DFT results

With AM05, we obtain for Cu2InGaO4 [No. 12] (remark: doubtful) a harmonic mean of the directional hole effective masses of 2.806 mₑ.
With PBE+D3(BJ), we obtain for InGa2N3 [No. 146] a harmonic mean of the directional hole effective masses of 0.283 mₑ.
With r2SCAN, we obtain for YFeO3 [P63/mmc] (spins ferromagnetic) a cell volume per atom of 12.6 A^3/atom. Experimentally, YFeO3 (Pnma) has a volume of 11.19 Å³/atom (diffraction).
Calculations on LuDyFe4 [F-43m] (-1.2% biaxial strain in the (001) plane) with MACE-MPA-0 (machine-learned potential) yield a cell volume per atom of 15.6 A^3/atom.
With PBEsol, we obtain for AgAuY2O4 [No. 187] a modulus of rigidity (Hill average) of 29.63 GPa, a Young's modulus (Voigt–Reuss–Hill average) of 82.20 GPa, a C11 of 176.9 GPa, a C12 of 65.73 GPa and a C13 of 91.54 GPa.
With rVV10, we obtain for ZrPtS4 [C2/m] a lowest ω_opt(Γ) (< 0 if imaginary) of -110.4 cm⁻¹.
With PW91, we obtain for KLiNb2O6 [No. 146] (remark: doubtful: it includes the strain energy of another functional's geometry) a formation energy of -2.59 eV/atom.
With PET-MAD-S 1.6 (machine-learned potential), we obtain for AlIn2GaAs2Bi2 [No. 25] a formation energy of -0.19 eV/atom.
With PBEsol, we obtain for LiLaSb2O7 [I-4m2] a computed smallest valence-to-conduction band gap at the same k-point of 0.433 eV.
With PBE, we obtain for Na2AgCuO4 [No. 38] ((100) plane strained biaxially by +0.5%) a cell volume per atom of 14.9 A^3/atom.
With PBEsol, we obtain for AlGaB2N4 [No. 38] (+2% strain along the [001] axis, no transverse cell relaxation) a mean nearest-neighbour distance of 1.703 angstrom, a minimum first-shell distance around Al of 1.867 angstrom and a maximum first-shell Al–neighbour separation r_max of 1.868 angstrom.
With MACE-MPA-0 (machine-learned potential), we obtain for MgCdGe2O6 [No. 146] a cell volume per atom of 10.9 A^3/atom.
With Stillinger-Weber (force field), we obtain for Zn5S4Te [No. 119] a modulus of rigidity (Hill average) of 26.64 GPa, a Young's modulus (Voigt–Reuss–Hill average) of 72.61 GPa, a C11 of 159.6 GPa, a C12 of 62.04 GPa, a C13 of 67.63 GPa and a C33 of 99.37 GPa.
Calculations on LaThW2B8 [No. 38] ((001) plane strained biaxially by -1.5%) with r2SCAN yield a maximum first-shell B–neighbour separation r_max of 1.927 angstrom and a (001) out-of-plane strain of 0.745 %.
With LDA, we obtain for Mo3SnTe8 [No. 25] ([100], [001] shear strain component = +4.5%) a computed Eg of 0.00 eV.
With PBEsol, we obtain for Ba2ZnTeO6 [No. 225] ((001) plane strained biaxially by +2%) a lowest ω_opt(Γ) (< 0 if imaginary) of 74.55 cm⁻¹.
With MACE-MPA-0 (machine-learned potential), we obtain for IrPt7Si8 [No. 6] a formation energy of -0.70 eV/atom.
Calculations on MnFeNi2 [No. 47] with PBE yield a maximum first-shell Mn–neighbour separation r_max of 2.628 angstrom.
Calculations on B1 ScN (-3.6% uniaxial strain parallel to [110]) with AM05 yield a cell volume per atom of 10.9 A^3/atom. When unstrained ScN (Fm-3m) is measured, the volume is 10.94 Å³/atom (diffraction).
With PET-OMat-S (machine-learned potential), we obtain for CuSn [No. 194] (lattice parameters set to AuSn values) a bulk elastic modulus of 36 GPa.
Calculations on GaAlAsSb [No. 160] with PET-OMAD-S (machine-learned potential) yield a C44 of 28.12 GPa, a VRH Poisson's ratio of 0.264, a Vickers hardness (empirical model) of 4.588 GPa, a polycrystalline longitudinal sound velocity of 4.494 km/s, a polycrystalline shear wave velocity of 2.544 km/s and a ΘD (elastic) of 284.5 K.
With PBE+U, we obtain for BaCrMnO4 [Pmn21] a cell volume per atom of 14.3 A^3/atom.
With PBEsol, we obtain for a 2D sheet of H2ZnO2 (under an in-plane biaxial strain of +0.5%) a height difference Δz between the highest and lowest atoms of 3.971 angstrom, a minimum first-shell distance around Zn of 2.105 angstrom and a maximum first-shell Zn–neighbour separation r_max of 2.105 angstrom.
Calculations on CsCl-type MgAg (P = 6 GPa) with PBEsol+D3(BJ) yield a cell volume per atom of 15.7 A^3/atom. When MgAg (Pm-3m) at ambient pressure is measured, the volume is 18.16 Å³/atom (diffraction).